| Crystal | Space group | System | Method | Remark | Result | lab value |
|---|---|---|---|---|---|---|
| PbCuGd | No. 194 | - | DFT (PBE) | - | a 4.643 Å; c-axis length 7.571 Å; D_calc 10.06 g/cm^3; mean nearest-neighbor separation 2.881 Å | - |
| cobalt(II) selenide | No. 194 | - | DFT (PBEsol) | - | cell volume per atom 13.9 A^3/atom | volume 15.12 Å³/atom (diffraction) |
| ordered Mg0.25Cd0.5Zn0.25Te | No. 8 | +1% uniaxial deformation along [001] | DFT (LDA) | - | electron band mass 0.08 m₀ | - |
| Sr5V2InO10 | I4/mmm | - | PBE+U | - | a 5.402 Å; c-axis length 17.92 Å | - |
| Nb2TaSbO10 | No. 6 | - | DFT (PBEsol) | - | enthalpy of formation -2.40 eV atom⁻¹ | - |
| In3GaSe4 | P3m1 | - | PBE+D3(BJ) | - | B0 27 GPa | - |
| Ge4PbC3 | No. 156 | - | DFT (r2SCAN) | doubtful: it includes the strain energy of another functional's geometry | enthalpy of formation 0.84 eV atom⁻¹ | - |
| trigonal Te | P3121 | - | DFT (LDA) | - | wavenumber of the lowest-lying optical phonon at the Brillouin zone centre (negative if imaginary) 81.29 cm-1 | - |
| ScInSi2O7 | C2 | +1.5% shear strain between [010] and [001] | DFT (PBEsol) | - | electron band mass 0.52 m₀ | - |
| TiPbLiH6 | No. 216 | - | DFT (PBE) | - | wavenumber of the lowest-lying optical phonon at the Brillouin zone centre (negative if imaginary) -414.4 cm-1 | - |
| WNbO5 | No. 107 | - | DFT (PBEsol) | - | D(E) averaged from about 0.2 eV below to about 0.2 eV above EF 0.279 states/eV per atom | - |
| Ti2PbSrO6 | No. 123 | - | PW91 | - | cell volume per atom 12.4 A^3/atom | - |
| ditungsten nitride | No. 162 | (0001)-plane biaxial strain: -2% | PW91 | - | D(E) averaged from about 0.2 eV below to about 0.2 eV above EF 0.684 states/eV per atom | - |
| Hg2SSe | R-3m | - | DFT (PBEsol) | doubtful: it includes the strain energy of another functional's geometry | enthalpy of formation -0.23 eV atom⁻¹ | - |
| Sn5Si7 | Cm | - | DFT (PBEsol) | - | a 21.62 Å; length of lattice vector b 4.137 Å; c-axis length 7.241 Å; D_calc 4.293 g/cm^3; mean nearest-neighbor separation 2.463 Å; conventional unit-cell parameter β 109.3 degrees | - |
| YScAl2O6 | P21/c | - | DFT (r2SCAN) | - | cell volume per atom 11.5 A^3/atom | - |
| Ni | Fm-3m | no spin | DFT (LDA) | doubtful: the average over energy may be far from the value at the Fermi level itself, and can even change the other way | D(E) averaged from about 0.4 eV below to about 0.4 eV above EF 2.063 states/eV per atom | - |
| B2 CoAl | Pm-3m | - | DFT (PBEsol) | - | B0 194 GPa | bulk modulus 162 GPa (CsCl type) |
| ordered Ta0.8Nb0.2C | No. 166 | (0001)-plane biaxial strain: -0.5% | DFT (PBE) | - | relative change in the (0001) interplanar spacing 0.374 % | - |
| ordered ScIn0.5Ga0.5S3 | No. 146 | - | SevenNet-0 (machine-learned potential) | without LO-TO splitting | highest phonon wavenumber at q = 0 (without LO–TO splitting) 318 cm-1 | - |
| MgGeFe4O8 | No. 216 | spin-polarized, FM | DFT (PBEsol) | - | cell volume per atom 10.6 A^3/atom | - |
| Sc5YN6 | No. 47 | - | DFT (r2SCAN) | - | enthalpy of formation -2.15 eV atom⁻¹ | - |
| PbZnCd | No. 187 | at a pressure of 8 GPa | DFT (PBE) | - | D(E) averaged from about 0.2 eV below to about 0.2 eV above EF 0.406 states/eV per atom | - |
| WS2 | P21/c | -3% uniaxial strain along [001] | GFN1-xTB (tight binding) | - | cell volume per atom 16.8 A^3/atom | unstrained WS2 (R3m): volume 17.74 Å³/atom (diffraction) |
| MgV2O4 | Imma | - | DFT (PBE) | - | enthalpy of formation -2.36 eV atom⁻¹ | - |
| monoclinic copper germanium sulfide | No. 9 | - | PBEsol+D3(BJ) | - | enthalpy of formation -0.39 eV atom⁻¹ | formation enthalpy -214 kJ/mol (by electromotive force measurements) |
| Re3MoS4Te4 | No. 160 | (0001)-plane biaxial strain: +3% | DFT (r2SCAN) | - | D(E) averaged from about 0.4 eV below to about 0.4 eV above EF 0.264 states/eV per atom | - |
| ordered Ta0.5Nb0.5C | No. 123 | - | DFT (r2SCAN) | doubtful | average electron speed at the Fermi level 8.946 10⁵ m/s | - |
| Ga4SbN3 | No. 215 | - | PET-OMAD-S (machine-learned potential) | - | B0 117 GPa | - |
| ordered W0.75Mo0.25SeTe0.75S0.25 | No. 6 | - | PBE+D3(BJ) | - | shortest Se–neighbor distance in the first coordination shell 2.526 Å; longest Se bond length in the first coordination shell 2.549 Å | - |
| gallium arsenide | - | +4.5% uniaxial deformation along [110] | GW (G₀W₀@PBE) | doubtful: the gap is so narrow that the bands may be crossed or inverted | calculated minimum direct band gap 0.048 eV | unstrained GaAs (F-43m): band gap 1.5 eV (0 K) |
| WO3 | Pbca | - | LAK | doubtful | hole eff. mass (directional harmonic avg.) 1.632 m₀ | - |